Computed values

r2SCAN+D4 run on CrCs2O4 in Pnma finished: volume = 21 Å³/atom; vs measured: volume = 20.71 Å³/atom (diffraction)
r²SCAN run on Ga2GeS6Sn in Fdd2 finished: volume = 24 Å³/atom; vs measured: volume = 23.79 Å³/atom (298 K, diffraction)
r2SCAN+rVV10 run on alpha-KLuO8W2 finished: volume = 13 Å³/atom; vs measured: volume = 12.78 Å³/atom (293 K, diffraction)
B3LYP run on Ag7P3PbS12 in P21/c (remark: it relaxed far from the starting structure) finished: volume = 25 Å³/atom; vs measured: volume = 21.37 Å³/atom (293 K, diffraction)
B3LYP run on pyrite-type RhSe2 finished: volume = 19 Å³/atom; vs measured: volume = 17.84 Å³/atom (diffraction)
PBE run on L12 Pt3Sc in Pm-3m finished: volume = 16 Å³/atom; vs measured: volume = 15.45 Å³/atom (diffraction)
r2SCAN0 run on spinel CdIn2S4 finished: volume = 23 Å³/atom; vs measured: volume = 22.48 Å³/atom (diffraction)
r2SCAN+D4 run on C16 NiZr2 finished: volume = 18 Å³/atom; vs measured: volume = 18.47 Å³/atom (diffraction)
MS2 run on Rb2In2(Te4O10)(TeO3)2 in P-1 finished: volume = 18 Å³/atom; vs measured: volume = 17.27 Å³/atom (298 K, diffraction)
LAK run on B12H10O24Zn in P21/c finished: volume = 9 Å³/atom; vs measured: volume = 8.94 Å³/atom (296 K, diffraction)
BLYP run on LiMgVO4 in Cmcm finished: volume = 11 Å³/atom; vs measured: volume = 10.80 Å³/atom (293 K, diffraction)
r2SCAN+D3 run on cyclohexasulfur (S) finished: volume = 23 Å³/atom; vs measured: volume = 23.56 Å³/atom (183 K, diffraction)
r2SCANh run on Ni3O8V2 in Cmce finished: volume = 11 Å³/atom; vs measured: volume = 10.70 Å³/atom (299 K, diffraction)
r2SCAN+D3 run on Cl3CsIn in I4/m finished: volume = 32 Å³/atom
HSE06 run on Cs in Fm-3m finished: volume = 121 Å³/atom; vs measured: Cs (Im-3m): volume = 111.66 Å³/atom (78 K, diffraction)
PBE0 run on Cu12S13Sb4 in I-43m finished: volume = 19 Å³/atom; vs measured: volume = 19.00 Å³/atom (295 K, diffraction)
revPBE run on SrBi2O6 in P-31m finished: volume = 17 Å³/atom; vs measured: volume = 15.77 Å³/atom (diffraction)
HSEsol run on rhombohedral I3Sb finished: volume = 42 Å³/atom; vs measured: volume = 42.20 Å³/atom (diffraction)
r2SCAN+D3 run on D022 Al3Ti finished: volume = 15 Å³/atom
rev-vdW-DF2 run on CsS2Sb in P21/c finished: volume = 32 Å³/atom; vs measured: volume = 32.64 Å³/atom (diffraction)
HSE06 run on BrSSb in Pnma finished: volume = 30 Å³/atom; vs measured: volume = 26.18 Å³/atom (diffraction)
SCAN run on marcasite-type OsP2 in Pnnm finished: volume = 15 Å³/atom; vs measured: volume = 14.64 Å³/atom (diffraction)
r2SCAN+rVV10 run on Au2Er in I4/mmm finished: volume = 20 Å³/atom; vs measured: volume = 19.94 Å³/atom (diffraction)
PBE run on B2Fe2O5 in P-1 finished: volume = 10 Å³/atom
PBE0 run on Heusler MnRh2Sn finished: volume = 15 Å³/atom; vs measured: volume = 15.27 Å³/atom (diffraction)
revPBE+D3 run on tetragonal Al3Zr finished: volume = 17 Å³/atom; vs measured: volume = 17.34 Å³/atom (diffraction)
LAK run on titanite-type CaO5Si2 finished: volume = 10 Å³/atom; vs measured: volume = 10.00 Å³/atom (diffraction)
rVV10 run on S3Ti in P21/m finished: volume = 19 Å³/atom; vs measured: volume = 18.12 Å³/atom (293 K, diffraction)
r2SCAN+D4 run on Pt3Ta in P21/m finished: volume = 16 Å³/atom; vs measured: volume = 15.35 Å³/atom (diffraction)
HSE06 run on galena (PbS) finished: volume = 27 Å³/atom; vs measured: volume = 26.06 Å³/atom (250 K, diffraction)
HSEsol run on hexagonal CuS finished: volume = 17 Å³/atom; vs measured: volume = 16.96 Å³/atom (295 K, diffraction)
BEEF-vdW run on skutterudite RhSb3 finished: volume = 26 Å³/atom; vs measured: volume = 24.59 Å³/atom (diffraction)